Crystal, Space group, System, Functional, Remark, Result, experimental value
CrNbRuSe6, P-1, -, r2SCAN+rVV10, -, mass per unit volume 6.29 g/cm3; energy relative to competing phases 46 meV per atom; cohesive energy per atom 4.43 eV per atom; D(E_F) 0.33 per eV per atom, -
Zr2Na3ClO6, "Cm, monoclinic", start: r²SCAN, GW (G0W0@r2SCAN), -, theoretical band gap 5.63 eV, -
FeNiYCaO6, "Pc, monoclinic", -, "r2SCAN+U, averaged at 300 K", -, mean hole effective mass m_h* 0.54 m₀, -
α-MoSi2, I4/mmm, -, GGA-PBEsol, -, shear modulus of elasticity 190.5 GPa; Young's modulus 444 GPa, "shear modulus 191 GPa, Young's modulus 421 GPa (ceramic)"
AlCo4MoTi2, "P4/mmm, tetragonal", (1 1 2) surface, r²SCAN, -, WF 4.43 eV, -
FeRbO2, "Ima2, orthorhombic", -, r2SCAN+U, -, theoretical band gap 3.68 eV, -
NiLa4Sb5, "P6_3/mmc, hexagonal", -, r2SCAN+rVV10, -, atomic volume 30.6 Å³/atom, -
GaReI6, P-1, -, r2SCAN+rVV10, -, theoretical minimum direct band gap 1.00 eV, -
GaPd6Sb2, "P-62m, hexagonal", -, r²SCAN, -, atomic volume 16.5 Å³/atom, -
NbZnF6, "Pnma, orthorhombic", -, r2SCAN+rVV10, the magnetic order is undecided, largest site-resolved magnetic moment 0.50 Bohr magnetons; J_s 0.00 T; energy advantage of parallel spin alignment over the best alternative arrangement 0.0 meV per magnetic atom, -
Cs2O8Cl2, "Cmmm, orthorhombic", -, r²SCAN, -, atomic volume 25.4 Å³/atom, Cs2O8Cl2 (F-43m): volume 21.01 Å³/atom (diffraction)
Ga4CrGe, "P222_1, orthorhombic", -, r²SCAN, -, formation energy per atom -0.03 eV per atom, -
PAt3O4, Pbcn, -, r2SCAN+rVV10, -, mass per unit volume 6.61 g/cm3; energy relative to competing phases 53 meV per atom, -
ZnFe4V2Si, "P4/mmm, tetragonal", (1 0 1) surface, r²SCAN, -, surface energy σ 2.48 J/m², -
Fe2ZnGeN4, "P222_1, orthorhombic", -, r²SCAN, -, theoretical band gap 0.32 eV, -
CoW6Ti3, "P4/mmm, tetragonal", "double counting: fixed, bands: pbesol, kelvin: 600", "PBEsol+DMFT at 600 K with a fixed double counting, paramagnetic", -, "DMFT gap in the paramagnetic phase 0.0 eV; m*/m_DFT from DMFT 1.14; Sommerfeld coefficient γ per formula unit from DMFT 16.0 mJ/(mol K²); DMFT long-time local moment along one axis in the paramagnetic state, maximum over sites 0.26 Bohr magnetons; maximum root-mean-square z component of the instantaneous local moment in DMFT 1.60 Bohr magnetons", -
tetragonal InTe, -, (3 1 0) surface, r2SCAN+rVV10, -, surface energy σ 0.35 J/m², -
BiAgMg, "Pnma, orthorhombic", -, "a learned potential, on a structure that the potential relaxed and DFT didn't", -, "MLIP-relaxed volume (no DFT relaxation) 23.21 Å³/atom; E_f (MLIP energy and geometry, not DFT-relaxed) -0.120 eV per atom; ML-potential decomposition energy (negative if stable, structure relaxed by the potential and not by DFT) 57 meV per atom", -
Co3B2, Pmn21, -, r²SCAN, -, formation energy per atom -0.21 eV per atom, -
InRuO4, I41md, -, r²SCAN, -, formation energy per atom -1.34 eV per atom, -
Mo3Cr3N5, "Cm, monoclinic", -, r²SCAN, -, energy relative to competing phases 30 meV per atom; D(E_F) 0.29 per eV per atom, -
Ta4C3, "Cmmm, orthorhombic", NSP calculation, r²SCAN, -, mass per unit volume 14.62 g/cm3; cohesive energy per atom 8.47 eV per atom; D(E_F) 0.341 per eV per atom, -
AgPd2Ni, "P4/mmm, tetragonal", -, r²SCAN, -, formation energy per atom 0.07 eV per atom, -
Mn4NbP5, "P-6m2, hexagonal", (10-13) surface, r²SCAN, perhaps lowered by a distortion, surface energy σ 1.44 J/m², -